Simulation summary

According to PET-OMat-S (machine-learned potential), monoclinic Al$_{2}$AsSb (Cm) has a volume of 26.8 Å³ per atom.

According to DFT-PBEsol, orthorhombic ZrNiGe$_{2}$ (Pmn2$_{1}$) (-1% (010) biaxial strain) has a volume of 15.6 Å³ per atom.

At the PET-OMat-S+D3(BJ) (machine-learned potential) level, rhombohedral Li$_{8}$GeO$_{6}$ (R$\bar{3}$) (+0.8% (0001) biaxial strain) shows a volume of 8.0 Å³ per atom. As measured, unstrained Li8GeO6 (P63cm) has a volume of 9.37 Å³/atom (diffraction).

According to SevenNet-0 (machine-learned potential), AgCrSeTe (R3m) (+1.5% biaxial strain in the (0001) plane) has a volume of 24.0 Å³ per atom.

According to DFT-r2SCAN, orthorhombic GeSi$_{2}$C$_{2}$Sn (Imm2) (at 3 GPa) has a volume of 14.7 Å³ per atom.

At the DFT-PBEsol level, rhombohedral Pb$_{3}$Si (R3m) shows a volume of 35.4 Å³ per atom.

At the PET-MAD-S 1.6 (machine-learned potential) level, wurtzite AlAs (P63mc) shows a volume of 23.0 Å³ per atom. Measurements on AlAs (F-43m) find a volume of 22.67 Å³/atom (diffraction).

According to DFT-PBEsol, tetragonal Nb$_{2}$Mo$_{3}$ (I4/mmm) has a volume of 16.1 Å³ per atom.

According to PET-MAD-S 1.6 (machine-learned potential), tetragonal CaMgTe$_{2}$Se$_{8}$ (I$\bar{4}$) (at 2 GPa) has a volume of 25.4 Å³ per atom.

According to PET-OMat-S (machine-learned potential), monoclinic Hf$_{3}$Zr$_{3}$SiC$_{2}$N$_{3}$ (Cm) (+0.8% (001) biaxial strain) has a volume of 13.6 Å³ per atom.

At the DFT-PBEsol level, monoclinic LiCo$_{2}$O$_{3}$ (C2/c) shows a volume of 8.3 Å³ per atom.

At the r2SCAN+D4 level, 10H-silicon carbide (P3m1) shows a volume of 10.3 Å³ per atom. In experiments on it, the volume is 10.34 Å³/atom (diffraction).

According to DFT-PBE, rhombohedral sodium scandium tetrafluoride (R$\bar{3}$m) has a volume of 12.7 Å³ per atom. In the lab, NaScF4 (P31) shows a volume of 12.50 Å³/atom (293 K, diffraction).

At the bond-order (force field) level, orthorhombic Cd$_{2}$ZnTe$_{3}$ (Imm2) (-1% (010) biaxial strain) shows a volume of 31.3 Å³ per atom.

According to rigid-ion Morse (force field), Si2GeO6 (C222) (-1.5% biaxial strain in the (100) plane) has a volume of 14.7 Å³ per atom.

At the r2SCAN+rVV10 level, monoclinic PtCo$_{7}$Ge$_{7}$Si (Cm) (-3% (010) biaxial strain) shows a volume of 12.9 Å³ per atom.

According to PET-MAD-S 1.6 (machine-learned potential), AlIn5N6 (P31m) has a volume of 14.6 Å³ per atom.

At the vdW-DF-cx level, rhombohedral CaZnSeTe (R3m) shows a volume of 31.5 Å³ per atom.

According to DFT-PBE, orthorhombic Co1 Ge2 Ru1 V2 (Pmn2$_1$, #31) has a volume of 13.9 Å³ per atom.

At the r2SCAN+rVV10 level, 3R-molybdenum(IV) sulfide shows a volume of 18.0 Å³ per atom. Measurements on it find a volume of 17.73 Å³/atom (diffraction).

According to CHGNet 0.3.0 (machine-learned potential), tetragonal Li$_{2}$ZnCdP$_{2}$ (P$\bar{4}$m2) (-1% uniaxial deformation along [100]) has a volume of 17.4 Å³ per atom.

At the DFT-r2SCAN level, monoclinic Ta$_{2}$Nb$_{3}$N$_{5}$ (C2/m) (at 16 GPa) shows a volume of 10.3 Å³ per atom.

At the PET-OMat-S (machine-learned potential) level, Fe6GaSn (P-6m2) (at 2.5 GPa) shows a volume of 12.8 Å³ per atom.

At the PBE+D3(BJ) level, rhombohedral antimony(III) sulfide (R$\bar{3}$m) (-1.5% (0001) biaxial strain) shows a volume of 23.3 Å³ per atom. As measured, unstrained Sb2S3 (Pnma) has a volume of 24.36 Å³/atom (diffraction).